Computed values

formula	space group	system	lab value	method	remark	vacuum work function [eV]
Ag2 Co1 Cu1(110) surface	P4mm, #99	thickness t = 3.8 Å	-	DFT-PBE	-	4.55
MnP-type NiSi	Pnma	(100) surface, 10.4 Å film	NiSi (Pnma): work function = 4.82 eV	DFT-r2SCAN	-	4.94
Mo1 Si4 W1(100) surface	C2/m, #12	thickness t = 11.8 Å	-	DFT-PBEsol	-	4.54
C3 Ta1 Zr2(001) surface	I4/mmm, #139	thickness t = 13.8 Å	-	DFT-PBEsol	-	3.38
Hf2 Se6 V1	C2/m, #12	nanosheet, 1L nanosheet	-	PBE+D3(BJ)	-	5.42
marcasite FeTe2	Pnnm	(110) surface, 11.9 Å film	-	DFT-PBEsol	doubtful	4.78
hexagonal graphite (carbon)	-	nanosheet, 1L nanosheet	C (monolayer graphene, P63/mmc): work function = 4.52 eV (monolayer, scanning Kelvin probe force microscopy)	optB88-vdW	-	4.45
Ta2NbSi6	C222	(001) surface, 13.1 Å film	-	DFT-PBEsol	-	4.23
C3 Hf1 Nb1 Ta1(110) surface	I4mm, #107	thickness t = 9.1 Å	-	PW91	-	3.52
NbMoSe4	Pmmn	sheet, 1 layer	-	vdW-DF2	-	5.83
Pd1 Pt1	-	slab model of the (101) surface, ~11 Å slab cut parallel to {111} of the cubic parent structure, with Au occupying the outermost Pd sites	-	RPBE	-	5.29
Fe2 Pd1 Pt1(100) surface	I4/mmm, #139	thickness t = 7.6 Å	-	r2SCAN+rVV10	-	4.78
Cu3Au-type ScIr3(111) surface	-	thickness t = 4.5 Å	-	DFT-PBE	-	4.05
Ag1 Au3 In1(11-20) surface	P3m1, #156	thickness t = 4.6 Å	-	DFT (LDA)	-	5.03
Al3 As2 Y2	-	slab model of the (001) surface, roughly 14 angstroms thick, using the ordered phase's crystallographic axes, outermost arsenic atoms replaced by antimony	-	DFT-PBEsol	-	4.00
Al1 Co2 Si2(10-10) surface	P-3m1, #164	thickness t = 10.2 Å	-	DFT-PBEsol	-	4.79